Simulation summary

ZnCdO2 [Cmmm] was studied in PBE, where its formation energy equals -1.19 eV per atom.
Within rev-vdW-DF2, Ga2CS [R3m] (-1% uniaxial strain along [0001]) is found to have a calculated bandgap of 0.88 eV.
HgGaSe2 [I-42m] was studied in MACE-MPA-0 (machine-learned potential) (remark: without LO-TO splitting), where its highest-frequency Γ mode without LO–TO splitting equals 210 1/cm.
Zn2GeSiN4 [Pc] ([001] axis strained uniaxially by -0.5%) was studied in PET-OMat-S (machine-learned potential), where its E_strain equals 0.211 meV/atom and its uniaxial stress (+ tensile, − compressive) equals -1.221 GPa.
A freestanding sheet of MoWO6 (isotropic in-plane strain of +0.8%) was studied in r2SCAN (remark: doubtful), where its E_vac − E_CBM equals 6.78 eV.
GaCrSr3O6 [R-3c] was studied in PBE+U, where its unit-cell edge length a equals 9.741 angstrom and its c lattice constant equals 10.92 angstrom.
cinnabar-type HgSe [P3221] was studied in rev-vdW-DF2 (remark: without LO-TO splitting), where its highest-frequency Γ mode without LO–TO splitting equals 202 1/cm. Measurements on HgSe (F-43m) find a highest zone-centre phonon of 133 cm⁻¹ (90 K, Raman scattering).
Within MACE-MPA-0 (machine-learned potential), ZrHfGe2O8 [Pm] is found to have a B_0 of 92 GPa.
Within PBEsol, hexagonal antiperovskite Ba3LiN is found to have a calculated bandgap of 0.00 eV.
Ge3Si3N8 [C2] (+2.4% axial strain along [001] at fixed cross-section) was studied in PBE (remark: doubtful), where its direction-averaged hole mass m_h (harmonic mean) equals 1.362 m₀.
In2PSb [R3m] was studied in HSE06, where its calculated bandgap equals 0.00 eV.
Within PBE, Al8EuSr [Cmmm] (-1.5% equibiaxial strain in (001)) is found to have a largest local magnetic moment (spin contribution) of 6.542 μ_B, an E_strain of 3.661 meV/atom and an average in-plane stress (tensile positive) of -1.824 GPa.
ZnGaScO4 [R3m] ([11-20] axis strained uniaxially by -3%) was studied in PBE, where its average lateral strain equals 0.977 %.
AlGaBN3 [P3m1] (at 7.5 GPa) was studied in PBEsol, where its CBM effective mass equals 0.40 m₀.
TiMgO3 [P4mm] was studied in B3LYP, where its calculated bandgap equals 4.93 eV. When TiMgO3 (R-3) is measured, the band gap is 3.7 eV (298 K).
Ti2HfBaO7 [Imma] (at 12 GPa) was studied in r2SCAN (remark: doubtful: the result may have an error that comes from the set-up or the analysis), where its CBM effective mass equals 0.92 m₀.
TiMg2GeO6 [R3] (+3.6% equibiaxial strain in (0001)) was studied in PBE, where its CBM effective mass equals 1.29 m₀.
Pd9PtFe2 [P4/mmm] was studied in PBEsol, where its mean density of states in a window of roughly ±0.4 eV centred on E_F equals 0.995 states/eV per atom, its spin polarization ratio near the Fermi energy equals -26.18 % and its largest local magnetic moment (spin contribution) equals 3.220 μ_B.
NiPdPtFe [Pmmm] was studied in PBEsol, where its mean density of states in a window of roughly ±0.2 eV centred on E_F equals 0.821 states/eV per atom, its ⟨v_F⟩ equals 3.129 10⁵ m/s, its spin polarization ratio near the Fermi energy equals -54.73 % and its largest local magnetic moment (spin contribution) equals 3.256 μ_B.
Within PBEsol, NiPt2Co [I-4m2] is found to have a net magnetization of 0.80 μ_B/atom.
V4CN3 [P3m1] (-2.25% axial strain along [11-20] at fixed cross-section) was studied in r2SCAN, where its mean density of states in a window of roughly ±0.2 eV centred on E_F equals 0.623 states/eV per atom, its E_strain equals 4.784 meV/atom and its uniaxial stress (+ tensile, − compressive) equals -6.259 GPa.
Within PBE, a freestanding sheet of AlN is found to have a formation energy of -0.89 eV per atom.
Within LDA, Zn8S7Se [P3m1] is found to have a CBM effective mass of 0.16 m₀.
Sn2CuAg5 [Pmm2] ([100] axis strained uniaxially by +2.4%) was studied in WC, where its mean density of states in a window of roughly ±0.2 eV centred on E_F equals 0.268 states/eV per atom.
Within PBEsol+D3(BJ), wurtzite ZnTe [P63mc] is found to have a calculated E_g^dir of 1.038 eV. As measured, ZnTe (P63mc) has a band gap of 2.3 eV (nanostructure, micro-photoluminescence of single nanowires at room temperature).
Ni2Sc [Fd-3m] was studied in PBE, where its mean density of states in a window of roughly ±0.2 eV centred on E_F equals 0.776 states/eV per atom.
AlIn3O6 [R3] (cell parameters taken from Ga3AlO6) was studied in PBEsol, where its calculated bandgap equals 2.88 eV.
GaS [R-3m] (-2.4% equibiaxial strain in (0001)) was studied in SevenNet-0+D3(BJ) (machine-learned potential), where its E_strain equals 10.71 meV/atom and its average in-plane stress (tensile positive) equals -3.508 GPa.
Within MACE-MPA-0 (machine-learned potential), ScB2As3 [Cmc21] (at 16 GPa) is found to have a V/N of 14.7 Å^3/atom.
Within PBEsol, moissanite-6H (SiC) (initial symmetry P63mc, configuration 2) (remark: doubtful: it includes the strain energy of another functional's geometry) is found to have a formation energy of -0.27 eV per atom. Measurements on it find a formation enthalpy of -65.2 kJ/mol, or -0.338 eV/atom (6H, 298 K).
Within PBE, Co3Fe [Pm-3m] is found to have a B_0 of 201 GPa.
W [Im-3m] was studied in spline MEAM (force field), where its V/N equals 16.2 Å^3/atom. In experiments on it, the volume is 15.85 Å³/atom (298 K, diffraction).